DFT results

Crystal	Space group	Method	R2SCAN gap with the coupling [eV]	expt.
PbC$_4$O$_4$	I4$_1$/amd	r2SCAN with spin–orbit coupling	3.32	-
AlP$_3$N$_3$HBr$_4$Cl$_6$	P$\bar{1}$	r2SCAN with spin–orbit coupling	3.71	-
InSeS	P21/c	r2SCAN with spin–orbit coupling	1.60	-
Ag5(AsO4)Se	P4/nmm	r2SCAN with spin–orbit coupling	0.38	-
ordered Ba$_{0.2}$Sr$_{0.8}$TiO$_3$	P4/mmm	r2SCAN with spin–orbit coupling	2.22	Ba0.2Sr0.8TiO3 (alloy, Pm-3m): smallest direct gap = 3.63 eV (film, optical transmission)
Rb$_2$LiAlSb$_2$	Ibam	r2SCAN with spin–orbit coupling	1.38	-
KAg$_2$InF$_6$	P2$_1$/c	r2SCAN with spin–orbit coupling	2.09	-
AcIn(PO$_4$)$_2$	P$\bar{3}$	r2SCAN with spin–orbit coupling	5.14	-
cotunnite-type CaH$_2$	-	r2SCAN with spin–orbit coupling	3.51	-
Cs$_3$Y$_3$HfS$_8$	R$\bar{3}$m	r2SCAN with spin–orbit coupling	2.21	-
SrY$_2$Si$_3$O$_{10}$	P2$_1$/m	r2SCAN with spin–orbit coupling	5.40	-
SrLaAuSe3	Cmcm	r2SCAN with spin–orbit coupling	1.57	-